DFT results

With HSE06 hybrid DFT, we obtain for TaVPd2 [P4mm] a cell volume per atom of 15 Å³/atom.

Calculations on AgAl$_2$Se$_3$I [Cm] with OFR2 yield a cell volume per atom of 27 Å³/atom.

Calculations on Nb3Se2Te4 [P3m1] with r²SCAN+rVV10 yield a cell volume per atom of 26 Å³/atom.

Calculations on CaLaPt [Cmcm] with SevenNet-l3i5 (machine-learned potential) yield a cell volume per atom of 31 Å³/atom.

Calculations on Be$_2$ZnHgS$_4$ [P$\bar{4}$2m] with r²SCANh yield a cell volume per atom of 18 Å³/atom.

With PET-OMAD-S (machine-learned potential), we obtain for EuGe2-type BaSi$_2$ a cell volume per atom of 25 Å³/atom. In experiments on BaSi2 (P-3m1), the volume is 25.20 Å³/atom (diffraction).

With PET-OMat-S (machine-learned potential), we obtain for LuTaSe$_4$ [P2/c] (-2% axial strain in the [010] direction) a cell volume per atom of 25 Å³/atom.

With PET-OMAD-S (machine-learned potential), we obtain for Ge$_2$SiN$_4$ [Imma] a cell volume per atom of 9 Å³/atom.

Calculations on rock-salt ZrS [Fm-3m] with HSE06 hybrid DFT yield a cell volume per atom of 17 Å³/atom. Measurements on ZrS (P4/nmm) find a volume of 19.88 Å³/atom (diffraction).

Calculations on AlTe [Fm$\bar{3}$m] (-0.75% axial strain in the [001] direction) with PET-OMAD-S (machine-learned potential) yield a cell volume per atom of 24 Å³/atom.

With DFT-LDA, we obtain for Cs3RbAu2P2 [Pm] a cell volume per atom of 31 Å³/atom.

With PET-OMat-S (machine-learned potential), we obtain for KNaAl$_2$Si$_2$ [P4mm] a cell volume per atom of 24 Å³/atom.